{"formula": "rhombohedral sodium metabismuthate", "sg": "R3c", "lab value": "NaBiO3 (R-3): band gap 2.6 eV", "xc": "hybrid DFT (HSE06)", "calculated E_gap [eV]": 1.41}
{"formula": "monoclinic InRhV2O8", "sg": "C2/m", "xc": "hybrid DFT (HSE06)", "calculated E_gap [eV]": 3.26}
{"formula": "cubic K2Pb2O3", "sg": "I2_13", "xc": "hybrid DFT (HSE06)", "calculated E_gap [eV]": 2.34}
{"formula": "orthorhombic Li4TiS4", "sg": "I222", "xc": "hybrid DFT (HSE06)", "calculated E_gap [eV]": 2.06}
{"formula": "W2B", "sg": "I4/mcm", "lab value": "band gap 0 eV (a metal, no gap)", "xc": "DFT (r2SCAN)", "calculated E_gap [eV]": 0.00}
{"formula": "MgRh2Ge", "sg": "Fm-3m", "xc": "DFT (PBEsol)", "calculated E_gap [eV]": 0.00}
{"formula": "BaTaO2N", "sg": "P4/mmm", "lab value": "BaTaO2N (perovskite, Pm-3m): optical gap 1.9 eV (powder, from absorption onset wavelength, diffuse reflectance)", "xc": "DD-r²SCANH with spin-orbit coupling", "calculated E_gap [eV]": 1.47}
{"formula": "Li3SbS4", "sg": "P-43m", "xc": "hybrid DFT (HSE06)", "calculated E_gap [eV]": 3.77}
{"formula": "monoclinic TlCu3Se2", "sg": "C2/m", "xc": "DFT (r2SCAN)", "calculated E_gap [eV]": 0.28}
{"formula": "triclinic MgNiSb2F16", "sg": "P-1", "xc": "r²SCAN+rVV10", "calculated E_gap [eV]": 1.63}
{"formula": "orthorhombic La2CuGaSi", "sg": "Cmcm", "xc": "DFT (r2SCAN)", "calculated E_gap [eV]": 0.00}
{"formula": "cubic Th3PoO8", "sg": "Pm-3m", "xc": "hybrid DFT (HSE06)", "calculated E_gap [eV]": 3.56}
{"formula": "vacancy-ordered double perovskite cesium hexachlorotellurate(IV)", "sg": "Fm-3m", "lab value": "optical gap 2.51 eV (powder, optical absorption edge)", "xc": "hybrid DFT (HSE06)", "calculated E_gap [eV]": 3.29}
{"formula": "cubic Ho2MgSe4", "sg": "Fd-3m", "xc": "r²SCAN+rVV10", "remark": "4f levels left out", "calculated E_gap [eV]": 1.75}
{"formula": "Cs2BiCl4F", "sg": "P4/mmm", "xc": "G0W0 with spin-orbit coupling", "calculated E_gap [eV]": 4.60}
{"formula": "beta-trilithium nitride", "lab value": "Li3N (P6/mmm): band gap 2.2 eV (300 K)", "xc": "an optimally tuned hybrid", "calculated E_gap [eV]": 2.71}
{"formula": "Sc2CBr2", "sg": "P3m1", "xc": "hybrid DFT (HSE06)", "calculated E_gap [eV]": 1.63}
{"formula": "PbIBr", "sg": "Pnma", "xc": "hybrid DFT (HSE06)", "calculated E_gap [eV]": 3.26}
{"formula": "monoclinic CaP2O4F4", "sg": "C2/c", "xc": "DFT (r2SCAN)", "calculated E_gap [eV]": 6.67}
{"formula": "monoclinic Na3AlS3", "sg": "P2_1/c", "xc": "hybrid DFT (HSE06)", "calculated E_gap [eV]": 4.05}
{"formula": "CsCl-type LaAg", "sg": "Pm-3m", "lab value": "band gap 0 eV (a metal, no gap)", "xc": "DFT (r2SCAN)", "calculated E_gap [eV]": 0.00}
{"formula": "Ba4Pd11Cd2H2", "sg": "C2/m", "xc": "DFT (PBEsol)", "calculated E_gap [eV]": 0.00}
{"formula": "monoclinic Mg4AsCl5", "sg": "C2/m", "xc": "hybrid DFT (HSE06)", "calculated E_gap [eV]": 2.28}
{"formula": "tetragonal Tl2HgSnTe4", "sg": "I-42m", "xc": "hybrid DFT (HSE06)", "calculated E_gap [eV]": 0.46}